Calculated properties

Compound, Space group, Functional, Result, expt.
trigonal Al2Na2Sb2O7, "P-3m1, no. 164", hybrid DFT (HSE06), calculated minimum direct energy gap 4.63 eV, -
cubic PtNaH3, "Pm-3m, no. 221", DFT (r2SCAN), bulk resistivity at room temperature 1.3 micro-ohm cm, -
tetragonal Sr2LiNTe, "P4/mmm, no. 123", hybrid DFT (HSE06), calculated minimum direct energy gap 0.95 eV; D_calc 4.55 g/cm^3; decomposition energy (negative if stable) 40 meV atom⁻¹, -
orthorhombic GaY5Ge2, "Cmcm, no. 63", DFT (r2SCAN), "transport spin polarisation P_t (negative for minority spin) 0.0 %; smallest unscreened plasma frequency for any polarisation direction 0.88 eV; largest principal plasma frequency 0.95 eV; ρλ product 90.6 10⁻¹⁶ Ω m²; ρ_0λ along the optimal transport axis 82.7 10⁻¹⁶ Ω m²; resistivity × electron MFP, worst axis 97.0 10⁻¹⁶ Ω m²", -
tetragonal SrS3, "P-42_1m, no. 113", DFT (r2SCAN), isochoric thermal pressure coefficient γ_V at 300 K from r²SCAN 2.87 MPa/K; r2SCAN adiabatic barocaloric coefficient dT/dp at 300 K 12.5 K/GPa, -
monoclinic Ti2Y2O7, "P2_1, no. 4", DFT (r2SCAN), V/N 11.7 Å³ per atom, "Ti2Y2O7 (Fd-3m): volume = 11.70 Å³/atom (293 K, diffraction)"
monoclinic LuI2Br, "C2/m, no. 12", r2SCAN+rVV10, highest hole effective mass in any crystal direction 1.86 m₀; energy separation to the next band at the valence band maximum 0.67 eV; smallest vertical gap to the next band up among states near the conduction band edge 0.04 eV; smallest energy separation to the next band among states near the valence band maximum 0.38 eV; heavier-carrier mean m* 1.05 m₀; ⟨m*⟩(heavier carrier)/⟨m*⟩(lighter carrier) 1.03, -
rhombohedral Ga3ScO6, "R3, no. 146", DFT (r2SCAN), D_calc 5.73 g/cm^3; decomposition energy (negative if stable) 48 meV atom⁻¹; E_coh per atom 5.44 eV atom⁻¹, -
triclinic LuNO2Cl2, "P-1, no. 2", rev-vdW-DF2, formation energy -1.62 eV atom⁻¹, -
Zr5Rh3N, P63/mcm, "a learned potential, at 300 K with vibrations, on a structure that the potential relaxed and DFT didn't", V(300 K) from an ML potential including phonons 16.97 Å³ per atom, -
BaZn5, Cmcm, DFT (r2SCAN), magnetic moment 0.00 μB per atom, -
tetragonal NiY2C2, "I4/mmm, no. 139", DFT (r2SCAN), magnetic moment 0.00 μB per atom, -